DFT results

crystal; symmetry; case; experiment; method; volume per atom [Å³/atom]
TiMo2Al2; P4/mbm; -; -; HSE12; 15.2
HfZrTi2S4Se4; C2/m; at 1 GPa; -; HSE06+D3(BJ); 20.4
Nb10Si6C; P-31m; -; -; PET-OMat-S (machine-learned potential); 15.6
Co3Ga2In2; R-3m; (10-10) in-plane biaxial strain of +1.5%; -; DFT-r2SCAN; 15.0
Li2MoSe4; Fd-3m; -; -; DFT-r2SCAN; 23.4
HfSiC2; Pmm2; -; -; DFT-PBEsol; 12.2
Ca2CrO4; I4/mmm; spins antiparallel between neighbouring (101) planes; -; DFT-PBEsol; 11.4
AgSnSb; P3m1; -; -; DFT-PBEsol; 24.5
Ge; P43212; (001) in-plane biaxial strain of +0.5%; unstrained Ge (P43212): volume 20.45 Å³/atom (diffraction); GFN1-xTB (tight binding); 22.5
HfFeRhTl; F-43m; -; -; DFT-r2SCAN; 16.1
Cu4ZnCdGe2S2Se6; Cm; at 1.5 gigapascals; -; DFT-PBEsol; 20.8
MgRh4ZnGa2; P4/mmm; P4/mmm chemical order, 67% hetero-pairs; -; DFT-r2SCAN; 13.6